Calculated properties

crystal  space group  case  experiment  functional  remark  cell volume per atom [A^3/atom]
Mn₂AsP  #26  3 + 3 superlattice  -  PET-OMat-S (machine-learned potential)  -  13.1
LuZr  #187  1 + 1 superlattice  -  r²SCAN+rVV10  -  25.5
WMoSe₂Te₂  #156  -  -  rev-vdW-DF2  -  22.8
Cd₄SSeTe₂  #6  -  -  PBE  -  31.8
Al2LaSbO6  P4/mmm  1 + 1 superlattice  -  PBEsol+D3(BJ)  -  10.3
HfTiSi2O8  Cmmm  1 + 1 superlattice  -  SevenNet-0 (machine-learned potential)  -  9.8
K₂AgP  #63  -  volume = 28.14 Å³/atom (diffraction)  PBE  -  29.0
Fe₃Ni  #123  -  -  PET-OMat-S (machine-learned potential)  -  11.6
Ti₄Al₂BiSb  #25  2 + 2 superlattice  -  PET-OMat-S (machine-learned potential)  -  18.5
Mg₂TeSe  #129  2 + 2 superlattice  -  SevenNet-l3i5 (machine-learned potential)  -  23.8
PdIr  P-3m1  4 + 4 superlattice  -  PET-OMAD-S (machine-learned potential)  -  14.3
Zr₂CN  #187  2 + 2 superlattice  -  PET-OMAD-S (machine-learned potential)  -  12.2
HgGeO₃  #167  -  -  PBE  -  11.4
WMoS4  P-6m2  -  -  PBE+D3(BJ)  -  17.3
CdZnSSe  #156  -  -  MACE-MPA-0 (machine-learned potential)  -  25.0
BiFeO3  R3c  -  volume = 12.36 Å³/atom (296 K, diffraction)  SevenNet-0 (machine-learned potential)  not the ground state  12.9
Li₂SrTaNbO₇  #123  2 + 2 superlattice  -  PBEsol  -  11.7
In₂NSb  #115  -  -  MACE-MPA-0 (machine-learned potential)  doubtful: it relaxed to a cell whose proportions differ from the given one's by over 8%  24.2
molybdenum diboride  #194  -  MoB2 (P6/mmm): volume = 8.14 Å³/atom (diffraction)  PET-MAD-S 1.6 (machine-learned potential)  -  9.1
Cs₂SnGeBr₆  #123  1 + 1 superlattice  -  PBEsol  -  35.6
HgAs₂  #98  -  -  PET-OMAD-S (machine-learned potential)  -  25.4
FeRuCo₃Ni₃  #115  1 + 1 superlattice  -  PBE  -  11.4
wurtzite aluminium antimonide  -  -  AlSb (F-43m): volume = 28.86 Å³/atom (diffraction)  PET-OMat-S (machine-learned potential)  -  30.2
cubic perovskite KSnI3  Pm-3m  -  -  PET-OMat-S+D3(BJ) (machine-learned potential)  -  46.7
Be₂YNbGe₂  #164  -  -  PET-OMAD-S (machine-learned potential)  -  15.2
HfSeS  #156  1 + 1 superlattice  -  PBE+D3(BJ)  -  22.9
HfTiCN  #156  1 + 1 superlattice  -  MACE-MPA-0 (machine-learned potential)  -  11.1
rock-salt CrN  Fm-3m  -  volume = 8.92 Å³/atom (diffraction)  MACE-MPA-0 (machine-learned potential)  not the ground state  8.7
matlockite-type BaFBr  #129  -  volume = 25.20 Å³/atom (diffraction)  MACE-MPA-0 (machine-learned potential)  -  26.6
CoPdNi2Ge2Si2  Pmm2  2 + 2 superlattice  -  PBEsol  -  12.6
PdPtNi₂Ge₄  #6  2 + 2 superlattice  -  PBE  -  15.2
Hf3Zr3AlSn  R3  1 + 1 superlattice  -  PBEsol  -  20.8